Computed values

Calculations on the (11-20) surface of BaLaPd2Sb2 (P-3m1) (9.1 Å film) with MACE-MPA-0 (machine-learned potential) yield a surface energy of 0.78 J/m2.
With HSE06 hybrid DFT, we obtain for an AlCuAg2Sc4(11-20) slab (R-3m, rhombohedral) (film thickness 11.8 Å) (remark: doubtful: it includes the strain energy of another functional's geometry) a surface energy of 1.32 J/m2.
Calculations on WHfN (P3m1, trigonal) with PET-OMat-S (machine-learned potential) yield a lowest optical phonon at the zone centre (negative if imaginary) of 89.31 cm⁻¹.
Calculations on the neutral Cu vacancy in Cu2TiGe (P4/mmm, tetragonal) (32-atom supercell) with r²SCAN+D3(BJ)-ATM yield a density of states within about 0.4 eV of the Fermi level of 0.551 states/eV per atom.
Calculations on an Al3GaInP5(100) slab (Imm2, orthorhombic) (film thickness 7.8 Å) with r²SCAN+D4 yield an electron affinity of 4.16 eV.
With r2SCAN meta-GGA, we obtain for Ga2Ag2ZrMg2 (C2/m, monoclinic) a calculated band gap of 0.00 eV.
Calculations on Sr substituting for Rb (site 1 of 2) in RbCl (R3m) (1 in 14) with r²SCAN+D4 (remark: doubtful) yield a substitution energy of 0.95 eV.
With HSE06 hybrid DFT, we obtain for Zn6S5Se (R3, rhombohedral) a volume of 20.5 Å³/atom.
Calculations on Co on the Cr site (next to 1 Cr, 1 Se and 5 Te) in Cr5Te6Se2 (C2/m, monoclinic) (site fraction 1/10) with r2SCAN meta-GGA yield a density of states within about 0.4 eV of the Fermi level of 0.344 states/eV per atom, a spin polarisation near the Fermi level of 42.18 %, a net spin moment of the cell of 25.81 μB and a largest spin moment on one atom of 3.310 μB.
With vdW-DF3-opt2, we obtain for a CuTiGeSi(100) slab (P4/nmm, tetragonal) (film thickness 9.0 Å) a work function of 4.79 eV.
Calculations on CdGaSbTe (R3m) with r²SCAN+D3(BJ) (remark: doubtful: the gap is so narrow that the bands may be inverted) yield a hole mass (harmonic mean over directions) of 0.054 m_e.
With MS0, we obtain for a PtMoVTi(110) slab (F-43m, cubic) (film thickness 6.5 Å) a work function of 4.62 eV.
With DFT-LDA, we obtain for 2H-NbSe2 (P63/mmc) a density of states within about 0.4 eV of the Fermi level of 0.743 states/eV per atom.
With r²SCAN+SOC, we obtain for a L21 AlPd2Sc(110) slab (film thickness 4.5 Å) a density of states within about 0.2 eV of the Fermi level of 0.565 states/eV per atom.
Calculations on dhcp Ag with DFT (PBEsol) yield a lattice constant a of 2.874 Å and a lattice constant c of 9.332 Å. In the lab, Ag (P63/mmc) shows a = 2.886, c = 10 Å (diffraction).
Calculations on a sheet of CaMgP2Se6 (R3) (3 layers) with HSE06+D3 yield a calculated band gap of 3.16 eV.
With DFT (PBEsol), we obtain for MgCa2PAs (Cmc21, orthorhombic) a bulk modulus of 50 GPa.
With MACE-MPA-0 (machine-learned potential), we obtain for Cu3MgO4 (Pm-3m, cubic) (remark: doubtful: the cell and its end members may not have kept one structure) an energy of mixing from MgO and CuO in the Fm-3m structure of -20.29 meV/atom.
Calculations on a neutral Ge-on-Al antisite (next to 1 Al and 2 Ge) in Sr3Al2SnGe (Imm2) (35-atom cell) with r²SCAN+rVV10 yield a density of states within about 0.4 eV of the Fermi level of 0.308 states/eV per atom.
With r2SCAN meta-GGA, we obtain for a neutral O interstitial in NaScBi2O6 (R3) (30-atom cell, from the pure elements) a formation energy of 0.87 eV.
With HSE06 hybrid DFT, we obtain for an InAg(10-10) slab (P6/mmm, hexagonal) (film thickness 13.1 Å) a calculated band gap of 0.00 eV.
Calculations on a NiBaO2(100) slab (Cmcm, orthorhombic) (film thickness 8.4 Å) with r2SCAN meta-GGA yield a work function of 3.24 eV.
Calculations on Sn on the Ge site in L12 Ni3Ge (site fraction 1/8) with DFT-LDA (remark: doubtful: it includes the strain energy of another functional's geometry) yield a substitution energy of 0.90 eV.
Calculations on the neutral Al vacancy (5-fold site) in Al6PtBa (P4/mmm, tetragonal) (32-atom host supercell, chemical potentials taken from the elemental phases) with DFT-LDA (remark: doubtful: it includes the strain energy of another functional's geometry) yield a formation energy of 1.51 eV.